At the r²SCAN+D3(BJ) level, InGaS2 [R3m] (+1% uniaxial strain along [0001]) shows a cell volume per atom of 24.1 Å^3/atom. According to MACE-MPA-0 (machine-learned potential), NaSr2AcTe3Se [Pm] has a cell volume per atom of 35.7 Å^3/atom. At the PET-OMat-S (machine-learned potential) level, LaScCS [R3m] shows a cell volume per atom of 19.2 Å^3/atom. At the MACE-MPA-0 (machine-learned potential) level, Sr2CuInO3Te [P4/nmm] shows a cell volume per atom of 18.8 Å^3/atom. At the rVV10 level, 1T-SnSe2 [P-3m1] (+1.5% uniaxial strain along [1-100]) shows a cell volume per atom of 27.2 Å^3/atom. Experimentally, unstrained SnSe2 (P-3m1) has a volume of 25.73 Å³/atom (diffraction). According to r²SCAN+rVV10, L12 FePd3 has a cell volume per atom of 14.2 Å^3/atom. According to PBEsol, MgHfIrGa [F-43m] has a cell volume per atom of 16.5 Å^3/atom. According to r²SCAN+D3(BJ), AlTe [R-3m] (-1.5% biaxial strain in the (0001) plane) has a cell volume per atom of 30.6 Å^3/atom. According to BEEF-vdW, Cs2PbCl2At2 [I4/mmm] (+2% uniaxial strain along [110]) has a cell volume per atom of 49.5 Å^3/atom. According to PET-OMat-S (machine-learned potential), YAlSn [P-6m2] has a cell volume per atom of 24.0 Å^3/atom. At the PBEsol level, VSb2 [I4/mcm] shows a cell volume per atom of 19.5 Å^3/atom. When VSb2 (I4/mcm) is measured, the volume is 20.18 Å³/atom (293 K, diffraction). According to PBEsol+D3, CaMg2NBi [P4/mmm] has a cell volume per atom of 18.7 Å^3/atom.